Computed values

1. CaC2-II: HSE06 volume 16.2 Å³ per atom; vs measured: CaC2 (P-1): volume = 16.32 Å³/atom (diffraction)
2. Cu3In2ScO6 (No. 12): r²SCAN volume 13.4 Å³ per atom
3. ordered Si0.5Ge0.5 (No. 24): r²SCAN volume 21.3 Å³ per atom
4. CaZnGa (P63/mmc), at 0.5 GPa: HSE06 volume 21.6 Å³ per atom
5. BeHg2Zn2Te5 (R3m): HISS volume 29.7 Å³ per atom
6. KNaNb2O6 (Pm), -2.25% biaxial strain in the (001) plane: SevenNet-0 (machine-learned potential) volume 13.3 Å³ per atom
7. SrAl2O4 (No. 11): AM05 volume 11.2 Å³ per atom; vs measured: SrAl2O4 (P21): volume = 13.71 Å³/atom (diffraction)
8. Zr3C2 (No. 167): PBEsol volume 15.1 Å³ per atom
9. NaO (No. 194), 3 GPa: r²SCAN volume 11.6 Å³ per atom; vs measured: NaO (P-62m) at ambient pressure: volume = 12.48 Å³/atom (diffraction)
10. BTe (No. 166): rev-vdW-DF2 volume 20.9 Å³ per atom
11. K2SrOsO6 (No. 225): r²SCAN volume 15.8 Å³ per atom
12. Hf2AsTe2 (No. 12): r2SCAN+D3(BJ) volume 25.7 Å³ per atom
13. LiCuInAlS4 (No. 82): PET-OMAD-S+D3(BJ) (machine-learned potential) volume 19.3 Å³ per atom
14. Ta2Pd (Fmmm): r²SCAN volume 16.7 Å³ per atom
15. B3P2Sb (No. 115): HSE06 volume 13.5 Å³ per atom
16. SnSiGe2 (P3m1), +1.5% uniaxial strain along [1-100]: PET-OMat-S (machine-learned potential) volume 26.0 Å³ per atom
17. CaMg2PdPt (No. 63): PBEsol volume 20.3 Å³ per atom
18. alpha-RuP4 (No. 14): PET-OMAD-S (machine-learned potential) volume 15.2 Å³ per atom; vs measured: RuP4 (P-1): volume = 15.44 Å³/atom (diffraction)
19. RhCu4Al5 (No. 123): PET-OMat-S (machine-learned potential) volume 13.3 Å³ per atom
20. Li2CaCl2Br2 (No. 65): PBEsol+D3(BJ) volume 21.8 Å³ per atom
21. InAu2Sb (No. 1): HSE06 volume 21.9 Å³ per atom
22. CdHg2ZnTe4 (No. 8): r²SCAN volume 33.6 Å³ per atom
23. LaH2Br (R-3m): SCAN+rVV10 volume 18.6 Å³ per atom
24. AuIn2 (I4/mcm): r²SCAN volume 22.2 Å³ per atom; vs measured: AuIn2 (Fm-3m): volume = 22.91 Å³/atom (diffraction)
25. ZrZn7 (No. 225): HSEsol volume 15.9 Å³ per atom
26. ZrCuPdAl (No. 216): r2SCAN+D3(BJ)-ATM volume 15.7 Å³ per atom
27. ordered Mg0.75Zn0.25O (No. 65), 6 GPa: PBEsol volume 9.1 Å³ per atom
28. B2PAs (No. 26), +2.4% equibiaxial strain in (001): rSCAN volume 13.2 Å³ per atom
29. Sc2NiAs (No. 38), -2% equibiaxial strain in (001): HSE06 volume 17.2 Å³ per atom
30. Al3GaC2O2 (No. 42), uniaxial [010] strain of -0.8%: r²SCAN volume 11.4 Å³ per atom
31. InGaAsBi (No. 24): PBEsol volume 29.7 Å³ per atom
32. ordered VSe0.75S1.25 (No. 8): rVV10 volume 18.9 Å³ per atom